First-principles data

We ran DFT-r2SCAN on the (171) surface of Hf2CuSi4 [Cmcm] and found that its work function is 4.5 eV. When HoBiS₃ [R3c, #161] is calculated with DFT-r2SCAN (remark: 4f moments left out), the net magnetic moment is 0.0 μB/atom. We ran DFT-r2SCAN on the (101) facet of Ba₂Sr₂CaTi₅O₁₅ [Pm, #6] (remark: may be polar) and found that its surface energy is 1.3 J/m2. We ran r²SCAN with the coupling to phonons on NbZn₂Ga [P4/mmm, #123] and found that its Sommerfeld coefficient γ in r2SCAN, with any correction for spin-orbit coupling is 2.13 mJ/(mol K²). When BeCdSi₂P₄ [I4̄, #82] is calculated with HSE06 with spin-orbit coupling where it matters, averaged at 300 K, over all directions, the mean hole mass in HSE06 is 0.53 mₑ. We ran HSEsol on rubidium stannate [Cmcm, #63] and found that its calculated band gap is 4.0 eV. We ran DFT-r2SCAN on Ni₆AlGe [P4/mmm, #123] and found that its formation energy is -0.3 eV/atom. When scandium pyrogermanate [P2₁/c, #14] is calculated with DFT-r2SCAN, the shear modulus is 65 GPa and the Young's modulus is 169 GPa. When monoclinic HfO2 [P21/c] is calculated with DFT-HSE06, the formation energy is -3.6 eV/atom. In the lab, it shows a formation enthalpy of -1145 kJ/mol (298 K, Barin thermochemical tables). We ran DFT-r2SCAN on Tm₄B₃C₄ [P1̄, #2] and found that its width of the hyperbolic range of photon energy is 0.28 eV, its chroma C* is 2, its lightness L* is 62, its redness a* is -1, its yellowness b* is 2 and its least plasma energy over polarisations is 1.94 eV. We ran DFT-r2SCAN on ZrNbSb [Pnma, #62] and found that its net magnetic moment is 0.0 μB/atom. When scandium monocarbide [I4/mmm, #139] is calculated with DFT-r2SCAN, the formation energy is -0.2 eV/atom. When LaTl₂Bi₂ [Cmcm, #63] is calculated with r²SCAN+rVV10, the density is 10.09 g/cm³, the energy above competing phases is 17 meV/atom, the cohesive energy is 3.33 eV/atom and the states at Fermi level is 0.34 per eV per atom. We ran DFT-r2SCAN on the (321) facet of Fe₅Co₃ [Im3̄m, #229] and found that its surface energy is 2.9 J/m2. We ran r²SCAN+rVV10 on BaCuScS₃ [Cmcm, #63] and found that its shear modulus is 42 GPa and its Young's modulus is 104 GPa. When BaPd₂Sn [Pmmn, #59] is calculated with r²SCAN+rVV10, the formation energy is -0.8 eV/atom. We ran AMSET (r²SCAN's bands fitted to HSE06's, with spin-orbit coupling) on TiNb₃O₆ [R3̄, #148] and found that its mobility of holes at 300 K by AMSET is 14.91 cm²/(V s), its peak power factor with holes at 300 K by AMSET is 19.2 μW/(cm K²), its Seebeck coefficient with 10¹⁹ holes per cm³ at 300 K by AMSET is 411 μV/K, its peak figure of merit with holes at 300 K for an assumed lattice is 0.38, its mobility of holes at 300 K by AMSET along the second-best axis is 21 cm²/(V s) and its rate at which polar phonons scatter holes in the pure crystal at 300 K is 37.1 per ps. When orthorhombic antiperovskite Ba₃GeO is calculated with DD-r²SCANH with spin-orbit coupling, the calculated band gap is 0.7 eV. When it is measured, the band gap is 0.58 eV (orthorhombic inverse perovskite, ceramic, 300 K, diffuse reflectance). When Mg₂HgTe₃ [Cc, #9] is calculated with r²SCAN with independent particles and G0W0's gap, at long wavelengths, the long-wave birefringence by independent particles is 0.022 and the long-wave refractive index by independent particles is 2.47. We ran DFT-HSE06 on Hg₃SeS₂ [Imm2, #44] and found that its volume is 27 Å³/atom. When Sc₂N [R3̄m, #166] is calculated with r²SCAN+rVV10, from the optical spectrum, the plasma energy of the free electrons is 3.55 eV. We ran Meep, on r²SCAN on ZnInGeAs₃ [Cm, #8] and found that its wire-grid extinction ratio at 365 nm is 34.9 dB and its wire-grid transmittance at 365 nm is 61 %. We ran Boltzmann equation in PET-MAD, on a structure that the potential relaxed and DFT didn't on Al₂SiO₅ [Pnma, #62] (temperature: 300) and found that its share of the lattice thermal conductivity that is tunnelling between modes at 300 K by the Boltzmann equation in a learned potential is 4.40 %, its share of the heat-carrying phonons' scattering that is by four-phonon collisions at 300 K by the Boltzmann equation in a learned potential is 7.7 %, its free path beyond which half of the heat is carried at 300 K by the Boltzmann equation in a learned potential is 40.2 nm, its lattice thermal conductivity along a at 300 K by the Boltzmann equation in a learned potential is 13.15 W/(m K), its lattice thermal conductivity along b at 300 K by the Boltzmann equation in a learned potential is 13.60 W/(m K) and its lattice thermal conductivity along c at 300 K by the Boltzmann equation in a learned potential is 24.68 W/(m K). Experimentally, Al2SiO5 (Pnma) has a thermal conductivity of 9.09 W/(m K) (sillimanite, polycrystal, 298 K). When Cr₈O₂₁ [P1, #1] is calculated with r²SCAN+U, the density is 3.07 g/cm³ and the energy above competing phases is 37 meV/atom. When TiV₃ [P4/nmm, #129] (gap: HSE06, wavelength: 248, period: 100, width: 30, height: 150) is calculated with PBEsol, with independent particles, the film's refractive index n at 248 nm is 0.91 and the film's extinction coefficient k at 248 nm is 3.39. We ran DFT-HSE06 on KNaGdNbO5 [P4/nmm] and found that its free path beyond which half of the heat is carried at 300 K by the Boltzmann equation in HSE06 is 16.7 nm, its share of the heat-carrying phonons' scattering that is by four-phonon collisions at 300 K by the Boltzmann equation in HSE06 is 12.5 % and its share of the lattice thermal conductivity in HSE06 at 300 K that is left in grains of 50 nm is 73 %. When pyrochlore lutetium titanate is calculated with r²SCANh, the formation energy is -3.6 eV/atom. When SrCdBi₂ [I4/mmm, #139] (start: PBEsol) is calculated with G₀W₀@PBEsol, the quasiparticle weight Z at the Fermi level by G0W0 from PBEsol is 0.719, the narrowing of the bands at the Fermi level by G0W0 from PBEsol is -13 % and the occupied bandwidth by G0W0 from PBEsol is 5.30 eV. When the (100) facet of RhPt₃Bi₈ [P2/m, #10] is calculated with r²SCAN+rVV10, the work function is 4.5 eV. We ran Boltzmann equation in r²SCAN+U on CrSb₃(PO₄)₆ [R3, #146] and found that its share of the lattice thermal conductivity that is tunnelling between modes at 300 K by the Boltzmann equation in r2SCAN+U is 34.04 % and its mean width of the phonons, as a share of their frequency, in r2SCAN+U at 300 K is 2.6 %. When lanthanum orthophosphate [P2₁/c, #14] is calculated with DD-r²SCANH with spin-orbit coupling, the excess of the least direct gap over the band gap by DD-r2SCANH is 0.12 eV. When MnGa2O4 [Imma] is calculated with DFT-HSE06, the calculated band gap is 1.3 eV.